HSE06 predicts that SrGeO4H2 in I-42d has a computed band gap E_g of 6.16 eV.
HSE06 predicts that Ca9Sb2As4O2 in I4/m has a computed band gap E_g of 1.90 eV.
HSE06 gives YZnPO in R-3m a computed band gap E_g of 1.57 eV.
r2SCAN predicts that NdZnPO in R-3m (remark: 4f levels left out) has a computed band gap E_g of 1.50 eV.
PBEsol gives B2 ScRu in Pm-3m a computed band gap E_g of 0.00 eV.
Experimentally, MnSe (F-43m) has a band gap of 3.4 eV (film). r2SCAN predicts that zinc-blende MnSe in F-43m has a computed band gap E_g of 2.20 eV.
HSE06 gives CsSrP in P4/nmm a computed band gap E_g of 1.88 eV.
HSE06 gives antifluorite lithium telluride in Fm-3m a computed band gap E_g of 3.20 eV.
r2SCAN gives YFe2B2 in I4/mmm a computed band gap E_g of 0.00 eV.
r2SCAN predicts that NdMnSiF in P4/nmm (remark: 4f levels left out) has a computed band gap E_g of 0.00 eV.
r2SCAN predicts that Co7Si3 in R-3m has a computed band gap E_g of 0.00 eV.
r2SCAN gives zinc tetracyanoplatinate in P4_2/mcm a computed band gap E_g of 4.46 eV.